We ran r²SCAN+rVV10 on a (510)-oriented Fe3Co7 surface (C2/m, No. 12) and found that its surface formation energy is 2.86 J m-2.

We ran r²SCAN+rVV10 on the (010) surface of K3SbO4 (P2/c) and found that its surface formation energy is 0.47 J m-2.

We ran HSE06 on hexagonal perovskite Ba5Ta4O15 and found that its computed bandgap is 4.55 eV. When it is measured, the band gap is 3.98 eV (powder, UV-vis diffuse reflectance).

We ran Boltzmann transport at a constant relaxation time (r²SCAN's bands fitted to HSE06's, with spin-orbit coupling) on Bi2MgTe4 (R-3m) (temperature: 900, bands: hse06, doping: 20) and found that its S (n-type, 10²⁰ cm⁻³, 900 K, constant τ) is -155 μV K⁻¹, its electron m*_cond at n = 10²⁰ cm⁻³ and 900 K is 0.45 m_e, its complexity factor Nv*K* at an electron doping level of 10²⁰ cm⁻³ and T = 900 K is 1.1, its peak thermoelectric power factor (PF) for electrons at 900 K with a constant relaxation time of 10 fs is 20.4 μW/(cm K²), its maximum n-type power factor along the best axis at 900 K (τ = 10 fs) is 28.1 μW/(cm K²) and its best-to-worst-axis S²σ ratio at 900 K, at the electron concentration that maximises the best-axis S²σ is 5.3.

When a (20-1)-oriented AgAlTeS surface (Cc, No. 9) is calculated with r²SCAN+rVV10, the surface formation energy is 0.53 J m-2.

When a (213)-oriented Cu3SbTe4 surface (I-42m, No. 121) is calculated with r²SCAN+rVV10, the surface formation energy is 0.46 J m-2.

We ran r²SCAN on BaGe2P2 (P42mc, No. 105) and found that its r2SCAN phonon thermal conductivity in the a direction at 300 K from Boltzmann transport theory is 2.26 W m⁻¹ K⁻¹, its lattice thermal conductivity along the b axis at 300 K (BTE, r2SCAN) is 2.26 W m⁻¹ K⁻¹, its κL along c at 300 K (r2SCAN-BTE) is 2.28 W m⁻¹ K⁻¹, its MFP below which phonons contribute 50% of κ_lat at 300 K (r²SCAN, BTE) is 69.4 nm, its mean κ_lat at 300 K with no phonon–isotope scattering (r2SCAN phonon BTE) is 2.28 W m⁻¹ K⁻¹ and its four-phonon contribution to the total scattering rate of heat-carrying phonons at 300 K (BTE, r2SCAN) is 6.7 %.

When ScPd3Sn (Pnma) is calculated with r²SCAN, the heat of formation is -0.81 eV/atom.

We ran r²SCAN on a (131)-oriented Y3Ge7 surface (Cmmm, No. 65) and found that its surface formation energy is 0.81 J m-2.

We ran r²SCAN on the (20-21) surface of CaCu2Al3 (P6/mmm) and found that its work function φ is 3.88 eV.

We ran r²SCAN on Mn2GaPaO6 (R3, No. 146) and found that its site magnetic moment (max.) is 4.20 Bohr magnetons, its saturation magnetisation μ_0M_s is 0.00 T and its lowest energy among non-FM spin configurations, referenced to FM is -16 meV per magnetic atom.

When Zr4CuAl (I422, No. 97) is calculated with r²SCAN, the charge-current spin polarization Pj (majority spin positive) is 0.00 %, the minimum plasma frequency over all directions is 2.12 eV, the intraband plasma frequency maximised over crystal directions is 2.41 eV, the resistivity–MFP product is 27.2 10⁻¹⁶ Ω m², the product of bulk resistivity and mean free path along the most favourable axis is 27.0 10⁻¹⁶ Ω m² and the resistivity–mean free path product along the least favorable axis is 27.7 10⁻¹⁶ Ω m².

When Sr3CdO4 (Cmmm, No. 65) is calculated with r²SCAN, the mass per unit volume is 5.69 g/cc, the decomposition energy (negative if stable) is 30 meV/atom and the cohesive energy of the solid is 4.75 eV/atom.

We ran r²SCAN+rVV10 on NaSi2N3 (Cmc21, No. 36) and found that its heat of formation is -1.27 eV/atom.

We ran TASK on SrIn2As2 (P63/mmc) and found that its computed bandgap is 0.56 eV.

When MgAl2O4 spinel (Fd-3m, No. 227) is calculated with PBE0, the heat of formation is -3.12 eV/atom. When it is measured, the formation enthalpy is -2300.3 kJ/mol (spinel, 298 K, assessed for consistency with phase equilibria).

When the (0001) surface of YInO3 (R-3) is calculated with r²SCAN, the surface formation energy is 1.34 J m-2.

We ran HSE06 on mullite-type YMn2O5 and found that its computed bandgap is 3.03 eV. Experiment gives it an optical gap of 1.21 eV.

We ran r²SCAN on Li3ZnNb4O12 (P1, No. 1) and found that its bulk modulus B0 is 150 GPa.

When perfluoropentacene (C22F14) (P21/c) is calculated with the Bethe-Salpeter equation for an X-ray absorption spectrum (on r²SCAN's bands) (remark: at one of F's 7 sites), the F K-edge XANES first-peak cross section (BSE) is 0.45 Mb.

When NaAgGa2O4 (I-4, No. 82) is calculated with TASK, the computed difference between the minimum direct gap and the fundamental gap with the TASK functional is 0.37 eV.

We ran r²SCAN with the gap of HSE06, with independent particles on NiTi2O5 (Cmcm, No. 63) and found that its extinction coefficient k of the film at 193 nm is 1.01, its 193 nm refractive index (RI) of the film is 2.64 and its film thickness required to reach an optical density of 3 at 193 nm is 102 nm.

When SrRu4Sb12 (Im-3, No. 204) is calculated with r²SCAN, the net magnetic moment μ is 0.00 μB/atom.

We ran r²SCAN on ZnSb2O4 (P42/mbc, No. 135) and found that its highest principal lattice thermal conductivity (LTC) at 300 K from an r2SCAN phonon BTE calculation is 2.92 W m⁻¹ K⁻¹.

When rock salt LaSe is calculated with r²SCAN+rVV10, the cell volume per atom is 28.1 Å^3/atom. In experiments on LaSe (Fm-3m), the volume is 27.65 Å³/atom (diffraction).

When CaAl2Si2 (P-3m1, No. 164) is calculated with r²SCAN, the mass per unit volume is 2.38 g/cc, the decomposition energy (negative if stable) is -70 meV/atom, the cohesive energy of the solid is 4.08 eV/atom and the DOS at EF is 0.09 per eV per atom.

We ran r²SCAN on langasite-type La3Zn3Ge2SbO14 and found that its mass per unit volume is 5.81 g/cc, its decomposition energy (negative if stable) is 3 meV/atom and its cohesive energy of the solid is 5.30 eV/atom.

When Ni4(PO4)3 (I-42d, No. 122) is calculated with r²SCAN+U, the MFP above which phonons contribute half of κL at 300 K from the Boltzmann transport equation with r²SCAN+U is 41.7 nm and the four-phonon scattering fraction for heat-carrying modes at 300 K from the Boltzmann transport equation with r2SCAN+U is 3.0 %.

When V3Si2O8 (P21/c) is calculated with r²SCAN+U+rVV10, the cell volume per atom is 10.8 Å^3/atom.

We ran r²SCAN+rVV10 on CsAgTe2 (C2/m) and found that its heat of formation is -0.61 eV/atom.

We ran r²SCAN on ErCoRu (Imma, No. 74) (remark: 4f moments left out) and found that its site magnetic moment (max.) is 1.64 Bohr magnetons, its saturation magnetisation μ_0M_s is 0.00 T, its spin polarization ratio at the Fermi energy (absolute value) is 0.00 % and its lowest energy among non-FM spin configurations, referenced to FM is -21 meV per magnetic atom.

We ran r²SCAN on Sc4As3S (Cmmm) and found that its electrical resistivity of a square nanowire 8 nm wide at 300 K (r2SCAN, with any SOC correction) is 32.0 micro-ohm cm, its r2SCAN Drude scattering time τ of electrons at 300 K, including any SOC correction is 19.3 fs, its phonon-limited resistivity at 77 K from the Ziman formula (r2SCAN, including any spin-orbit correction) is 1.59 micro-ohm cm, its Drude plasma frequency from r2SCAN, SOC-corrected where applicable is 3.90 eV, its temperature coefficient of the phonon-limited resistivity at 300 K is 0.391 % per K and its resistivity anisotropy ρ_max/ρ_min (r2SCAN, with any spin-orbit correction) is 1.05.